{"compound": "Pd4SiGe3", "space_group": "Pm", "method": "DFT (PBE)", "volume [Å³/atom]": 16.4}
{"compound": "SiO2", "space_group": "P6322", "system": "-1.2% biaxial strain in the (0001) plane", "experimental value": "unstrained SiO2 (P3221): volume = 12.54 Å³/atom (diffraction)", "method": "SevenNet-0+D3(BJ) (machine-learned potential)", "volume [Å³/atom]": 15.3}
{"compound": "MgCd2PAs", "space_group": "P3m1", "method": "PET-MAD-S 1.6 (machine-learned potential)", "volume [Å³/atom]": 21.5}
{"compound": "CdZn2S3", "space_group": "P3m1", "system": "+3% uniaxial strain along [11-20]", "method": "Stillinger-Weber (force field)", "volume [Å³/atom]": 21.6}
{"compound": "lithium niobium osmium oxide Li2NbOsO6", "space_group": "R3, no. 146", "system": "(0001) plane strained biaxially by +1.2%", "method": "DFT-LDA", "volume [Å³/atom]": 10.1}
{"compound": "Mo6PtAl intermetallic", "space_group": "Pm-3, no. 200", "system": "+1% [001] uniaxial strain", "method": "EAM (force field)", "volume [Å³/atom]": 16.3}
{"compound": "rock-salt InSe", "space_group": "Fm-3m, no. 225", "method": "DFT (PBE)", "volume [Å³/atom]": 26.2}
{"compound": "CdI2-type MgI2", "space_group": "P-3m1", "system": "-1.6% biaxial strain in the (0001) plane", "experimental value": "unstrained MgI2 (P-3m1): volume = 34.18 Å³/atom (150 K, diffraction)", "method": "r2SCAN+rVV10", "volume [Å³/atom]": 33.6}
{"compound": "Cs2ReCl6", "space_group": "Fm-3m", "experimental value": "volume = 29.96 Å³/atom (diffraction)", "method": "DFT (PBE)", "volume [Å³/atom]": 32.7}
{"compound": "InBAs2", "space_group": "P3m1", "method": "DFT (PBE)", "volume [Å³/atom]": 21.1}
{"compound": "InGa3As2Sb2", "space_group": "Cmm2", "system": "+2% biaxial strain in the (001) plane", "method": "PBE+D3", "volume [Å³/atom]": 28.6}
{"compound": "TaIr", "space_group": "P4/mmm", "experimental value": "TaIr (Pmma): volume = 15.47 Å³/atom (diffraction)", "method": "PET-OMat-S (machine-learned potential)", "volume [Å³/atom]": 16.1}